Task: estimate the r²SCAN result for the indium vanadium molybdenum oxide In18VMo2O36 (space group P1, triclinic).
Answer: theoretical VBM–CBM gap 0.9 eV

When Sr(VO)2(PO4)2 (Fdd2) is measured, the volume is 11.50 Å³/atom (293 K, diffraction).
Task: estimate the HSE result for Sr(VO)2(PO4)2 (space group Fdd2, orthorhombic).
Answer: cell volume per atom 12 A^3/atom

Task: estimate the r²SCAN result for intermetallic HfPtZn2 (space group F-43m, cubic).
Answer: cell volume per atom 16 A^3/atom

Task: estimate the r²SCAN result for the scandium gallium oxide Sc5Ga2O2 (space group Imma, orthorhombic).
Answer: D_calc 4.14 g/cc, E_hull (compound itself excluded from the hull) 71 meV atom⁻¹, E_coh 5.23 eV per atom and N(E_F) 0.50 per eV per atom

Q: What does r²SCAN give for intermetallic NaSr2 (space group C2/m, monoclinic)?
A: The magnetic moment per atom is 0.0 Bohr magnetons per atom.

Q: What does r²SCAN give for ZnInAsTe (space group R3m, rhombohedral)?
A: The D_calc is 5.55 g/cc, the E_hull (compound itself excluded from the hull) is 10 meV atom⁻¹ and the E_coh is 2.72 eV per atom.

Task: estimate the r²SCAN result for the titanium niobium carbide TiNbC (space group P3m1, trigonal) (spin-unpolarized).
Answer: formation energy per atom -0.6 eV per atom

Task: estimate the r2SCANh result for a neutral tellurium-site vacancy in Al2GeTe (space group I-42d, tetragonal) (Te-rich conditions).
Answer: energy of formation 4.1 eV

Q: What does band alignment (HSE06, as a correction to r2SCAN) give for the (11-1) surface of Y2O2(O2) (space group C2/m)?
A: The HSE06 conduction band offset relative to InP is 3.35 eV, the E_v(InP) − E_v at the HSE06 level is 1.10 eV and the HSE06 barrier min(Φ_e, Φ_h) for injection from InP at the most stable surface is 1.10 eV.

Task: estimate the LDA result for a (221) slab of AuCu3-type YIn3 (space group Pm-3m, cubic).
Answer: surface energy 1.0 J m-2

Q: What does r²SCAN give for bismuth tantalate (space group Pbcn, orthorhombic)?
A: The formation energy per atom is -2.4 eV per atom.

Task: estimate the r2SCAN+rVV10 result for a (100) slab of SbAsTe3 (space group C2/m, monoclinic).
Answer: surface energy 0.2 J m-2

Task: estimate the HSE result for the scandium tungsten molybdenum oxide Sc7WMo12O48 (space group P1, triclinic).
Answer: theoretical smallest direct gap 1.46 eV

Task: estimate the r2SCAN+rVV10 result for the zinc beryllium telluride ZnBe3Te4 (space group R3m, rhombohedral).
Answer: magnetic moment per atom 0.0 Bohr magnetons per atom

Task: estimate the r²SCAN result for intermetallic CuAu6In3 (space group R-3, rhombohedral).
Answer: cell volume per atom 19 A^3/atom

Q: What does r²SCAN give for a (10-10) slab of barium lead oxide BaPb3O4 (space group P-62c, hexagonal)?
A: The r2SCAN E_ads(H2, molecular) is -0.09 eV.

Q: What does r²SCAN give for a (21-30) slab of 2H-copper scandium oxide?
A: The surface energy is 1.1 J m-2.

Task: estimate the r²SCAN result for a (1-12) slab of yttrium aluminum oxide Y4Al4O11 (space group P1, triclinic).
Answer: surface energy 1.5 J m-2

Q: What does r2SCAN+rVV10 give for Hg3BeTe4 (space group I-42m)?
A: The cell volume per atom is 31 A^3/atom.

Q: What does r²SCAN give for the zirconium titanium nitride Zr2TiN (space group C2221, orthorhombic)?
A: The area-averaged γ of the equilibrium crystal shape (ECS) is 2.03 J m-2, the fraction of the Wulff shape covered by the predominant {hkl} family is 36.8 %, the ECS flatness is 1.03, the Wulff shape elongation is 1.09, the sphericity (Wulff construction) is 0.96 and the formation energy at a particle size of 5 nm is -0.748 eV per atom.

Task: estimate the an estimate of Ce³⁺'s light (r2SCAN+U ΔSCF and a learned potential's force constants) result for the barium aluminum selenide BaAl2Se4 (space group Cccm, orthorhombic).
Answer: estimated ΔE_Stokes(Ce³⁺) 0.04 eV and predicted full width at half maximum of each of the two Ce³⁺ emission sub-bands at room temperature 75 meV

Q: What does r²SCAN give for intermetallic Fe2Pt3Al (space group Cmmm, orthorhombic)?
A: The theoretical VBM–CBM gap is 0.0 eV.

Q: What does r²SCAN give for the copper chloride Cu3Cl4 (space group I-42m, tetragonal)?
A: The formation energy per atom is -0.7 eV per atom.

Q: What does r²SCAN give for L12 Cu3Ag (space group Pm-3m)?
A: The K_0 is 143 GPa.